Calculated properties

[optB88-vdW] Cs₂ZrF₆ (P-3m1, #164): cell volume per atom = 19.4 Å³/atom [measured: volume 19.81 Å³/atom (diffraction)]
[GGA-PBEsol] Sc₄As₃Se (Cmmm, #65): cell volume per atom = 19.8 Å³/atom
[GGA-PBEsol] RhPd (I4₁/amd, #141): cell volume per atom = 14.0 Å³/atom
[HSE] D022 VPt₃: cell volume per atom = 14.9 Å³/atom [measured: volume 14.58 Å³/atom (diffraction)]
[r2SCAN+D3(BJ)] 4H-SnS₂ (P6₃mc, #186), 1.5 GPa: cell volume per atom = 22.0 Å³/atom
[HSE] AlB2-type CrB₂ (P6/mmm, #191), +2.25% (11-20) biaxial strain: cell volume per atom = 8.3 Å³/atom [measured: unstrained CrB2 (P6/mmm): volume 7.82 Å³/atom (diffraction)]
[GGA-PBEsol] Fr3ScF6 (I4/m): cell volume per atom = 22.6 Å³/atom
[r²SCAN] VSi2 (Fddd), -1% biaxial strain in the (100) plane: cell volume per atom = 12.3 Å³/atom [measured: unstrained VSi2 (P6422): volume 12.82 Å³/atom (diffraction)]
[PBE0] ZnHgS₂ (P3m1, #156): cell volume per atom = 22.8 Å³/atom
[SevenNet-0 (machine-learned potential)] La2AsSe (P4/mmm): cell volume per atom = 28.8 Å³/atom
[HSE] Sn2Si3C3 (Pm), +0.5% biaxial strain in the (100) plane: cell volume per atom = 15.1 Å³/atom
[r2SCAN+D3(BJ)-ATM+SOC] Ti₄IrAu (P4/mmm, #123): cell volume per atom = 16.0 Å³/atom